DFT results

## CoCu8 (space group I4/mmm)
MACE-MPA-0 (machine-learned potential) results
mean atomic volume: 11.9 Å³ per atom

## Li5AgSb2O8 (space group P-4)
DFT-r2SCAN results
Θ_D (elastic): 286.2 K

## BaAu2AgZn2 (space group P-3m1)
DFT-HSE06 results
remark: doubtful: it includes the strain energy of another functional's geometry
ΔH_f: -0.40 eV atom⁻¹

## SnSi6C (space group P3m1)
PET-MAD-S 1.6 (machine-learned potential) results
bulk modulus B: 88 GPa

## CsIn4Cl5 (space group I4/m)
DFT-PBEsol results
electron effective mass: 0.59 m₀

## HfV2C2 (space group R-3m)
r2SCAN+rVV10+SOC results
density of states N(E) averaged over approximately E_F ± 0.2 eV: 0.377 states/eV per atom

## ordered Hg0.25Zn0.75S (space group R3m)
DFT-r2SCAN results
remark: doubtful
c-axis lattice thermal conductivity at 300 K: 1.082 W/m-K

## LiNbO3-type magnesium metasilicate, at 4.5 GPa
rigid-ion Morse (force field) results
mean atomic volume: 8.7 Å³ per atom
observed: MgSiO3 (Pbca) at ambient pressure: volume 10.43 Å³/atom (diffraction)

## MnSeF (space group P3m1), +1.5% shear strain between [11-20] and [1-100]
rVV10 results
magnetic moment per atom: 1.33 Bohr magnetons per atom

## ZrSn2S2Se4 (space group C2/m)
DFT-HSE06 results
theoretical bandgap: 0.90 eV

## Ta3FeRh2 (space group P4/mmm)
DFT-PBEsol results
remark: without LO-TO splitting
highest phonon wavenumber at q = 0 (without LO–TO splitting): 197 cm^-1

## Ga2AlNP2 (space group P3m1), +1% biaxial strain in the (0001) plane
DFT-r2SCAN results
remark: without LO-TO splitting
highest phonon wavenumber at q = 0 (without LO–TO splitting): 695 cm^-1

## BaMgCd (space group P-6m2)
DFT (LDA) results
remark: doubtful: it relaxed to a cell whose proportions differ from the given one's by over 8%
mean atomic volume: 30.0 Å³ per atom

## Ba2TiNbO6 (space group Fm-3m), at 4 GPa
r2SCAN+D3(BJ)-ATM results
theoretical bandgap: 0.00 eV

## MgHgZnSe3 (space group P3m1), -3% biaxial strain in the (11-20) plane
DFT (LDA) results
mean atomic volume: 24.5 Å³ per atom

## ordered Ta1.25Nb0.75Pt (space group I4mm)
DFT-r2SCAN results
crystallographic density D_x: 15.84 g/cm3
average nearest-neighbor distance ⟨d_NN⟩: 2.733 angstrom
lattice parameter a: 4.741 angstrom
unit-cell parameter c: 18.32 angstrom
average distance from Nb to its 14 nearest neighbors: 3.041 angstrom
average distance from Ta to its 14 nearest neighbors: 3.012 angstrom

## Hf2Zn (space group I4/mmm)
OFR2 results
density of states N(E) averaged over approximately E_F ± 0.2 eV: 0.698 states/eV per atom
mean Fermi velocity ⟨v_F⟩: 4.011 10⁵ m/s

## In2AlSb3 (space group Cm)
MACE-MPA-0 (machine-learned potential) results
ω_max(Γ) of the simulation cell: 285.6 cm^-1

## YRu2GeSi (space group I4mm)
MACE-MPA-0 (machine-learned potential) results
ΔH_f: -0.78 eV atom⁻¹

## InTaSe4 (space group P2/c)
vdW-DF3-opt1 results
theoretical bandgap: 0.00 eV

## Co2Ni3Ag (space group P4/mmm), -0.75% biaxial strain in the (001) plane
DFT-HSE06 results
theoretical bandgap: 0.00 eV

## In2ScAlO6 (space group R-3)
PET-OMat-S (machine-learned potential) results
frequency of the lowest Γ-point optical mode (negative values denote imaginary frequencies): 98.47 cm^-1
κ_l,avg (300 K): 3.768 W/m-K
κ_lat ⊥ c at 300 K: 3.827 W/m-K
c-axis lattice thermal conductivity at 300 K: 3.651 W/m-K
Tr(κ_L)/3 at 300 K with zero isotopic mass variance: 3.770 W/m-K

## Pd3In (space group Pm-3m), -0.8% uniaxial strain along [110]
DFT-HSE06 results
mean atomic volume: 16.0 Å³ per atom

## Lu2NS (space group R3m), on the lattice of Sc2NS
DFT-HSE06 results
density of states N(E) averaged over approximately E_F ± 0.2 eV: 0.304 states/eV per atom
mean Fermi velocity ⟨v_F⟩: 5.346 10⁵ m/s